Crystal & Symmetry & System & Method & Remark & Result & measured \\
\hline
In6GaAs6Sb & P1 & - & r2SCAN & - & lattice parameter a 4.320 Å; lattice constant b 9.668 Å; cell parameter along the c axis 10.58 Å & - \\
ScCuSe2 & - & slab model of the (110) surface, about 11 Å thick, orientation given in the ordered crystal's axes, with sulfur in place of the outermost selenium & HSE06 & - & electron affinity χ 3.8 eV & - \\
Y2Rh3Si & P63/mmc & (10-10) surface, 14.2 Å film & SG4 & doubtful: it includes the strain energy of another functional's geometry & surface energy per unit area 1.9 J m-2 & - \\
CaNiGa2 & Cmcm & (110) surface, 7.4 Å film & SG4 & - & computed energy gap 0.0 eV & - \\
Bi3PS3 & P2_1/m & (010) face, 6.1 Å thick & PBEsol & - & vacuum work function 4.7 eV & - \\
perovskite YGaO3 & Pnma & lanthanum atom occupying an yttrium lattice site, site fraction 1/8 & HSE06 & - & computed largest gap near EF 5.714 eV; computed energy of the lowest unoccupied state relative to the highest occupied state 5.714 eV & - \\
Sr2AuBiO6 & C2/m & neutral missing gold atom, pure-element reservoirs, 50-atom supercell & PBEsol & - & defect formation enthalpy ΔHf 5.2 eV & - \\
YNiGa2 & Cmcm & - & PBEsol & - & volume 17 Å^3/atom & volume 17.18 Å³/atom (diffraction) \\